First-principles data

Formula; Symmetry; System; Functional; Remark; Result; expt.
YAgSi; P6_3/mmc; -; GGA-PBEsol; -; cell volume per atom 20.0 Å3/atom; -
Ti5NbCo6; Immm; -; r²SCAN; -; "density of states within about 0.4 eV of the Fermi energy 0.817 states/eV per atom; GH 48.89 GPa; Hill Young's modulus EH 135.5 GPa; isotropic Poisson ratio (VRH) 0.385; isotropic aggregate VP 5.974 km/s; S-wave velocity of the polycrystalline material 2.580 km/s"; -
Ag3Al5; Pmmm; -; AM05; -; density of states within about 0.2 eV of the Fermi energy 0.352 states/eV per atom; -
Pd7Ge; Fm-3m; -; LDA; -; density of states within about 0.2 eV of the Fermi energy 1.321 states/eV per atom; -
LaY3Ag2; P4/mmm; -; SevenNet-l3i5 (machine-learned potential); -; incompressibility 47 GPa; -
HNiO2; Pmn2_1; -; rev-vdW-DF2; -; cell volume per atom 8.3 Å3/atom; -
Sc2PbZrO6; R3; -; QSGW; -; "optical absorption threshold at 10 per micron 5.728 eV; power reflection coefficient at 589 nm 12.97 %; real part of the complex refractive index at 589 nm 2.126; k (589 nm) 0.000; real part of the complex refractive index at 193 nm 2.667; k (193 nm) 0.282"; -
Pt5Pd7; Cm; -; SevenNet-0 (machine-learned potential); -; "GH 49.99 GPa; Hill Young's modulus EH 137.8 GPa; isotropic Poisson ratio (VRH) 0.378; isotropic aggregate VP 4.083 km/s; S-wave velocity of the polycrystalline material 1.806 km/s; Debye characteristic temperature from elastic data 243.2 K"; -
BaCuZnGe2; I-4m2; -; PET-OMat-S (machine-learned potential); -; incompressibility 58 GPa; -
AgCu2Al; Pm; -; EAM (force field); -; wavenumber of the lowest-lying optical phonon at the Brillouin zone centre (negative if imaginary) 54.36 cm⁻¹; -
gallium(III) antimonide (GaSb); Cmcm; -; r²SCAN; doubtful: it relaxed to a cell whose proportions differ from the given one's by over 8%; incompressibility 33 GPa; GaSb (F-43m): bulk modulus = 57 GPa
Pb7SnSe8; Fm-3m; +1% biaxial strain in the (001) plane; HSE; -; cell volume per atom 29.6 Å3/atom; -
Mg2Cu2Ga3; C2/m; -; SevenNet-l3i5 (machine-learned potential); -; wavenumber of the lowest-lying optical phonon at the Brillouin zone centre (negative if imaginary) 58.88 cm⁻¹; -
C7H10N2O2; P-1; at 6 GPa; HSE06+BSE; -; "binding energy Eb of the lowest-energy direct exciton 2.090 eV; lowest dipole-allowed exciton energy 4.491 eV; index of refraction n at a wavelength of 589 nm accounting for electron-hole attraction 1.866"; -
CrAlF6; P4/mmm; P4/mmm order with 67% unlike pairs; GGA-PBEsol; -; "largest local spin magnetic moment μ_spin 2.452 Bohr magnetons; ΔE relative to the Fm-3m configuration 8.681 meV/atom"; -
Ta3PdPt2; P4/mmm; -; rVV10; -; density of states within about 0.2 eV of the Fermi energy 0.652 states/eV per atom; -
CdNi2Al; P4/mmm; -; SevenNet-l3i5 (machine-learned potential); without LO-TO splitting; maximum zone-center phonon frequency (no LO-TO splitting) 290 cm⁻¹; -
Ce4Pt3AuIn2; Amm2; -; r²SCAN; -; E_form -1.01 eV per atom; -
Pb6GeSi5; P3m1; -; PET-MAD-S 1.6 (machine-learned potential); -; incompressibility 46 GPa; -
AuPd2AgSn2; P3m1; on the lattice of AuPd2NiSn2; HSE; -; density of states within about 0.2 eV of the Fermi energy 0.218 states/eV per atom; -
ScNbN2; P-3m1; -; PET-OMAD-S (machine-learned potential); -; incompressibility 246 GPa; -
Ni2AgCu2Al5; C2/m; -2.4% biaxial strain in the (010) plane; r²SCAN; doubtful; E(ε) − E(0) 14.03 meV/atom; -
CuAg4; Immm; -; GGA-PBEsol; -; incompressibility 126 GPa; -
Ag2NiAu; P4/mmm; at 6 GPa; LDA; -; calculated band gap 0.00 eV; -